At the PET-OMat-S (machine-learned potential) level, K2Te3 (dipotassium tritelluride) in Pnma, orthorhombic (+2.25% biaxial strain in the (001) plane) shows an atomic volume of 39.9 Å³ per atom. As measured, unstrained K2Te3 (Pnma) has a volume of 38.32 Å³/atom (diffraction).
According to rev-vdW-DF2, ZrGe5N8 in R-3m, rhombohedral has a calculated E_gap of 0.47 eV.
According to DFT (PBE), a two-dimensional (2D) nanosheet of ordered GaTe0.5Se0.5 (-1% uniaxial strain along a shortest lattice vector) (remark: without LO-TO splitting) has a highest-frequency Γ mode without LO–TO splitting of 280 cm^-1.
According to LDA+U, Mn2HfSnO6 in R3, rhombohedral has an atomic volume of 11.6 Å³ per atom.
At the PBE+D3(BJ) level, 24R-SiC in R3m (+1.2% shear strain between [0001] and [1-100]) shows a CBM effective mass of 0.46 m0. In experiments on unstrained SiC (phase not stated), the electron mass is 0.6 m_e (mean value).
At the Stillinger-Weber (force field) level, ordered Hg0.5Zn0.5Te in R3m, rhombohedral shows an elastic stiffness constant C44 of 13.70 GPa, a polycrystalline Poisson's ratio ν (Hill average) of 0.341, a longitudinal acoustic velocity (polycrystalline average) of 3.179 km s⁻¹, a vt (polycrystal) of 1.561 km s⁻¹ and a ΘD (elastic) of 166.4 K.
According to GW (G0W0 from PBE), ScAlN2 in P3m1 has a calculated Eg (direct) of 4.484 eV.
At the DFT (PBEsol) level, LiAu2 in P-3m1, trigonal (+2.4% biaxial strain in the (0001) plane) shows an atomic volume of 16.2 Å³ per atom.
At the DFT (PBE) level, HfTi2N3 in P-3m1, trigonal shows an atomic volume of 10.4 Å³ per atom.
At the DFT (PBE) level, SrAg4PSb in R3m, rhombohedral shows a density of states within about 0.2 eV of the Fermi energy of 0.149 states/eV per atom.
At the DFT (r2SCAN) level, Co in Fm-3m shows a ΘD (elastic) of 523.8 K. Experiment gives it a Debye temperature of 410 K (cubic).
According to DFT-LDA, VSbO5 in Amm2, orthorhombic has an atomic volume of 12.2 Å³ per atom.